Computed values

Calculations on Hf2SeSF4 (P4/mmm) (+1.8% shear strain between [001] and [110]) with DFT (PBE) yield a calculated energy gap of 1.21 eV. With DFT (PBE), we obtain for CdSb (cadmium antimonide) (Pbca, #61) ((010) biaxial strain, ε∥ = -3%, ε⊥ = 0) a mean in-plane normal stress in the tension-positive convention of -2.986 GPa. Calculations on cubic PbZrO3 (Pm-3m) with GLLB-SC yield a calculated min. direct gap of 4.663 eV. Calculations on TiV2W3N6 (titanium vanadium tungsten nitride) (Imm2, #44) (-1.5% uniaxial strain parallel to [001]) with r2SCAN meta-GGA yield a density of states within about 0.4 eV of the Fermi energy of 0.356 states/eV per atom, a ΔE vs. the undeformed cell of 4.312 meV/atom and a uniaxial tensile stress (negative in compression) of -9.376 GPa. Calculations on Ga5AlP4As2 (P3m1, #156) (-0.8% uniaxial strain parallel to [11-20]) with DFT (PBEsol) (remark: doubtful: the result may have an error that comes from the set-up or the analysis) yield a conduction-band effective mass of 0.21 m_0. With optB86b-vdW+U, we obtain for VSe (vanadium selenide) (Cmcm, #63) (applied [010]–[001] shear of +2.25%) a calculated energy gap of 2.03 eV. Calculations on CoFe intermetallic (Cmmm, #65) (+1.5% uniaxial strain parallel to [100]) with PET-OMat-S (machine-learned potential) yield an average volume per atom of 11.4 Å^3/atom. Experimentally, unstrained CoFe (Pm-3m) has a volume of 11.66 Å³/atom (diffraction). With SevenNet-0 (machine-learned potential), we obtain for rock-salt KCl (Fm-3m) an average volume per atom of 32.3 Å^3/atom. In the lab, it shows a volume of 31.15 Å³/atom (diffraction). With DFT (PBE), we obtain for Sn2PbSi5 (Pm) (+1.2% biaxial strain in the (001) plane) a unit-cell parameter a of 6.049 Å, a b lattice parameter of 4.252 Å, a cell length c of 8.333 Å, a crystal density of 4.533 g/cc, a mean nearest-neighbour (NN) spacing of 2.475 Å and a min. Pb–1NN distance of 2.675 Å. Calculations on hcp Zr with DFT (PBEsol) yield an elastic constant C13 of 72.62 GPa, an elastic constant C33 of 172.6 GPa, an elastic constant C44 of 22.37 GPa, a Poisson's ratio (Voigt–Reuss–Hill average) of 0.356, a vL (polycrystal) of 4.570 km/s and a polycrystalline transverse sound velocity of 2.161 km/s. Measurements on Zr (P63/mmc) find a C13 of 65.3 GPa (single crystal, ultrasonic), a C33 of 165 GPa (hexagonal, single crystal, 298 K), a C44 of 33.4 GPa (single crystal), a Poisson's ratio of 0.35 (α), a longitudinal speed of sound of 4.65 km/s (polycrystal, 293 K) and a transverse speed of sound of 2250 m/s (hexagonal, 298 K). With PBE+D3(BJ), we obtain for Ge2Si2C (R3m, #160) (under biaxial strain of -2% in the (0001) plane) a calculated energy gap of 0.00 eV. Calculations on ZrCr4N5 (zirconium chromium nitride) (I4/mmm, #139) (fixed ZrTi4N5 cell) with DFT (PBE) yield a density of states within about 0.2 eV of the Fermi energy of 0.489 states/eV per atom, a spin polarisation near the Fermi level of 48.53 % and a largest local magnetic moment (spin contribution) of 2.889 μB. With vdW-DF-cx, we obtain for ZrSiO4 (Cmmm, #65) an average volume per atom of 10.4 Å^3/atom. Measurements on ZrSiO4 (I41/amd) find a volume of 10.91 Å³/atom (diffraction). Calculations on InSn3 intermetallic (Fm-3m, #225) (uniaxially strained by +1.6% along [111], zero transverse strain) with r2SCAN meta-GGA (remark: doubtful) yield a mean Fermi velocity ⟨vF⟩ of 10.84 10⁵ m/s. With r2SCAN meta-GGA, we obtain for TaWAl10 intermetallic (P312, #149) (-1.2% uniaxial strain parallel to [11-20]) (remark: doubtful) a density of states within about 0.4 eV of the Fermi energy of 0.264 states/eV per atom. With DFT (PBEsol), we obtain for Lu2YSc3O9 (P3m1) (+3% biaxial strain in the (0001) plane) an average volume per atom of 12.1 Å^3/atom.